DFT results

According to DFT (LDA), trigonal GaAl₂N₃ [P3̄m1] has a theoretical minimum direct band gap of 3.864 eV. As measured, GaAl2N3 (alloy, P63mc) has a band gap of 4.87 eV (film, optical transmittance and reflectance).

At the DFT-r2SCAN level, cubic Au₂S (gold(I) sulfide) [Pn3̄m] ((001) plane strained biaxially by +1%) shows a theoretical minimum direct band gap of 2.290 eV.

According to DFT-HSE06, trigonal MgGeN₂ (magnesium germanium nitride) [P3m1] ((0001) in-plane biaxial strain of +1.6%, no out-of-plane cell relaxation) has a theoretical minimum direct band gap of 1.220 eV. Experiment gives MgGeN2 (Pna21) a band gap of 4.28 eV (film, optical transmittance).

According to SCC-DFTB (tight binding), cubic diamond (carbon) (at a pressure of 6 GPa) has a theoretical minimum direct band gap of 7.012 eV. Measurements on C (diamond, Fd-3m) at ambient pressure find a smallest direct gap of 7.12 eV (natural diamond, onset of direct absorption, optical absorption).

At the mBJ level, tetragonal Al₂InP₃ [I4̄m2] shows a theoretical minimum direct band gap of 2.567 eV.

According to PBE+D2, zincblende zinc sulfide [F4̄3m] ((001) plane strained biaxially by +1%) has a theoretical minimum direct band gap of 2.139 eV. Experimentally, unstrained ZnS (sphalerite, F-43m) has a band gap of 3.54 eV (298 K).

According to GW (G0W0@PBEsol), tetragonal PbTiO₃ (lead titanate) [P4mm] ((001) plane strained biaxially by +0.75%) has a theoretical minimum direct band gap of 3.801 eV.

At the HSE06+D3(BJ) level, rutile SnO2 [P42/mnm] (-3% biaxial strain in the (001) plane, other dimensions held) shows a theoretical minimum direct band gap of 3.449 eV. Experimentally, SnO2 (P42/mnm) has a band gap of 3.7 eV (n-type).

At the HSEsol level, tetragonal ZnBeS₂ [P4̄m2] (-3.6% [100] uniaxial strain, lateral dimensions fixed) shows a theoretical minimum direct band gap of 3.823 eV.

According to DFT-HSE06, trigonal SiC (silicon carbide) [P3m1] has a theoretical minimum direct band gap of 3.349 eV. In the lab, SiC (cubic, F-43m) shows a smallest direct gap of 6.0 eV (300 K).

According to PW91, rhombohedral TiSiC₂ [R3m] ((0001) plane strained biaxially by +0.75%) has a theoretical minimum direct band gap of 1.416 eV.

According to HSE06@PBE, rhombohedral YKS₂ [R3̄m] has a theoretical minimum direct band gap of 4.120 eV.

At the DFT-r2SCAN level, rhombohedral InScY₂N₄ [R3̄m] shows a theoretical minimum direct band gap of 1.892 eV.

At the DFT-PBEsol level, w-boron nitride [P6₃mc] shows a theoretical minimum direct band gap of 8.200 eV. In the lab, BN (hexagonal (layered), P63/mmc) shows a smallest direct gap of 6.42 eV (film, 300 K, photocurrent excitation spectroscopy).

According to GW (G0W0@PBE), cubic perovskite CsCaF3 [Pm-3m] has a theoretical minimum direct band gap of 10.55 eV.

At the GW (G0W0@PBE) level, ZnO (zinc oxide) ((0001) plane strained biaxially by +2.25%) shows a theoretical minimum direct band gap of 1.854 eV. Experimentally, unstrained ZnO (P63mc) has a band gap of 3.3 eV (298 K).